First-principles data

With r2SCAN, we obtain for YSc5WO12 (P1) a static εr of 28.

With M06-SX, we obtain for ordered Ge0.25Si0.75 (R3m) a theoretical direct gap Eg,dir of 1.758 eV.

With PBEsol, we obtain for the nickel vanadium fluoride NiVF6 (R-3) (fixed NiWF6 cell) a density of states within about 0.2 eV of the Fermi energy of 1.020 states/eV per atom, a spin polarization near the Fermi level of 73.92 % and a largest atomic spin magnetic moment of 1.648 Bohr magnetons.

With PBEsol+SOC, we obtain for RuPt intermetallic (P4/mmm) (remark: without LO-TO splitting) an ω_max(Γ) of 211 1/cm.

Calculations on the magnesium gallium oxide Mg3GaO (Pm-3m) with SevenNet-l3i5 (machine-learned potential) yield a polycrystalline longitudinal sound velocity of 6.023 km s⁻¹, a transverse sound velocity vt of the polycrystalline aggregate of 3.067 km s⁻¹ and a θD from the mean sound velocity of 413.4 K.

Calculations on LaCo2BGe (I4mm) with HSE06 yield a mean atomic volume of 15 Å³ per atom.

With OFR2, we obtain for Ta2TiMo9 intermetallic (Immm) a mean atomic volume of 16 Å³ per atom.

Calculations on BaAgCuSi (R3m) with r²SCAN+SOC yield a mean atomic volume of 23 Å³ per atom.

Calculations on RhPt3 intermetallic (Pm-3m) with r2SCAN yield an electron-phonon interaction constant lambda of 0.586 and an electron mean free path λ (300 K) of 4.498 nm.

With PBEsol, we obtain for Mo4GaGeC2 (P-6m2) a resistivity ρ at 300 K of 30 uOhm cm.

Calculations on AlSiTe3 (C2/m) (+1.5% (001) biaxial strain) with rVV10 yield a theoretical energy band gap of 0.8 eV.

When Au (P63/mmc) is measured, the volume is 17.77 Å³/atom (diffraction). With PET-OMAD-S (machine-learned potential), we obtain for hcp Au (P63/mmc) (started as hcp) a mean atomic volume of 17 Å³ per atom.

With PBEsol, we obtain for the sodium indium gallium oxide Na3In2GaO6 (P-31m) (-1% strain applied along the [0001] axis) a strain energy of 0.808 meV atom⁻¹ and an applied uniaxial stress (σ > 0 for tension) of -2.171 GPa.

Calculations on Cs5CuSb2 (R-3m) with HSE06 yield a mean atomic volume of 46 Å³ per atom.

Calculations on Ga5As3Se3 (Pmm2) with PET-OMAD-S (machine-learned potential) yield an E_form of -0.4 eV per atom.

With PBEsol, we obtain for the yttrium platinum germanide YPt2Ge2 (I4/mmm) a softest optical mode frequency at q = 0 (negative if unstable) of -38.49 1/cm.

Calculations on YTiRu2 intermetallic (P4/mmm) with PBEsol yield a bulk modulus B of 167 GPa.

In experiments on SrTiO3 (Pm-3m), the electronic permittivity is 6.2 (square of refractive index). In experiments on SrTiO3 (cubic, Pm-3m), the refractive index is 2.409 (at 589 nm, synthetic). In experiments on SrTiO3 (phase not stated), the size of the birefringence is 0.0024 (single crystal, fully 18O-substituted, approximate low-temperature maximum, under 1.40 kV/cm along [110], rotating analyzer). With PBEsol, we obtain for the strontium titanium oxide SrTiO3 (R-3) a softest optical mode frequency at q = 0 (negative if unstable) of 133.9 1/cm, an average high-frequency dielectric constant of 4.682, a zero-frequency electronic refractive index (directional average) of 2.164 and a ne − no of -0.214.

With TASK, we obtain for Lu2Zn2AsSbO2 (P4mm) a theoretical direct gap Eg,dir of 1.646 eV.

Calculations on TaRhSn (F-43m) (+4.5% biaxial strain in the (001) plane) with N12 yield a strain energy of 59.98 meV atom⁻¹ and a half-trace of the in-plane stress tensor (compression negative) of 10.92 GPa.

Calculations on ordered Cs0.75Rb0.25Au (Pm-3m) with LDA yield a mean atomic volume of 40 Å³ per atom.

With LDA, we obtain for ordered Cs0.5K1.5S (P-4m2) a theoretical direct gap Eg,dir of 1.901 eV.

Calculations on the magnesium titanium nitride MgTiN2 (R-3m) (+3% (0001) biaxial strain) with PET-OMAD-S (machine-learned potential) yield a mean atomic volume of 10 Å³ per atom.

As measured, unstrained Ba2ZnWO6 (Fm-3m) has a highest zone-centre phonon of 822 cm⁻¹ (powder, Raman). Calculations on Ba2ZnWO6 (Fm-3m) (+3.6% biaxial strain in the (110) plane, other dimensions held) with PBEsol (remark: without LO-TO splitting) yield an ω_max(Γ) of 753 1/cm.